First-principles data

RhHgF6 in No. 148 by SevenNet-l3i5 (machine-learned potential) -> atomic volume 14.7 Å³ per atom
AuKH2 in No. 166 by r2SCAN+D3(BJ) -> atomic volume 20.7 Å³ per atom
Li2RbKS2 in No. 99 by PET-MAD-S 1.6 (machine-learned potential) -> atomic volume 22.7 Å³ per atom
A15 V3Sn in Pm-3n by HSE06 -> atomic volume 14.8 Å³ per atom [lab value: volume = 15.39 Å³/atom (diffraction)]
CuAu-ordered InCuS2 in No. 115 by r2SCAN -> atomic volume 21.2 Å³ per atom [lab value: InCuS2 (I-42d): volume = 21.20 Å³/atom (diffraction)]
Y2PdPtAu2Ag2 in C222 by HISS -> atomic volume 18.8 Å³ per atom
YGe2 in Fddd by BEEF-vdW -> atomic volume 22.2 Å³ per atom
full-Heusler SnRh2Mn by SevenNet-0 (machine-learned potential) -> atomic volume 15.7 Å³ per atom [lab value: volume = 15.27 Å³/atom (diffraction)]